Simulation summary

Compound & Symmetry & Case & Functional & Result & observed \\
\hline
cubic zirconium tungstate & P2_13, No. 198 & - & DFT-r2SCAN & total magnetic moment per atom 0.00 μ_B/atom & - \\
PrFe2Ge2 (praseodymium iron germanide) & I4/mmm, No. 139 & - & DFT-r2SCAN & density ρ 7.43 g/cm^3; decomposition energy ΔEd (compound minus competing phases) 18 meV/atom; DOS(EF) 0.47 per eV per atom & - \\
Ca7Ag(O2)8 & P1 & (100) surface & DFT-r2SCAN & surface formation energy 0.52 J/m^2 & - \\
Ba8PtO2 (barium platinum oxide) & C2/m, No. 12 & - & DFT-r2SCAN & volume 50.6 A^3/atom & - \\
Y2Ga7 intermetallic & P-3m1, No. 164 & - & DFT-r2SCAN & shear modulus μ 32 GPa; Young's modulus (Y) 86 GPa & - \\
tetragonal lanthanum vanadate & I4_1/amd, No. 141 & treated as non-magnetic & DFT-r2SCAN & calculated minimum direct band gap 3.47 eV & - \\
stannite Cu2ZnSiTe4 & - & Se_i center & the study of a defect (r2SCAN+rVV10, against HSE06's band edges) & E_f(defect) at EF = (EV + EC)/2 for the most favorable chemical potentials 2.34 eV; midgap interstitial formation energy E_form relative to the elemental phase 1.60 eV & - \\
HoMgGe (holmium magnesium germanide) & P-62m, No. 189 & - & a calculation of the electrons' pair interaction (RPA screening on LDA's bands, with Morel-Anderson retardation) & renormalized Coulomb parameter μ* at a phonon frequency of 25 meV 0.20 & - \\
CuGa2AsSe2 & Cm & (51-2) surface & HSE06, as a correction to r2SCAN+rVV10 & IP (HSE06, most stable facet) 5.33 eV; HSE06 electron affinity 4.05 eV & - \\
KBiTe2 & R-3m & - & r2SCAN+rVV10 & volume 36.4 A^3/atom & - \\
Cd2P2O7 & P-1 & - & DFT-r2SCAN & volume 12.2 A^3/atom & volume 12.12 Å³/atom (292 K, diffraction) \\
Sc2HfO5 (scandium hafnium oxide) & Cmc2_1, No. 36 & - & DFT-HSE06 & calculated electronic band gap 6.50 eV & - \\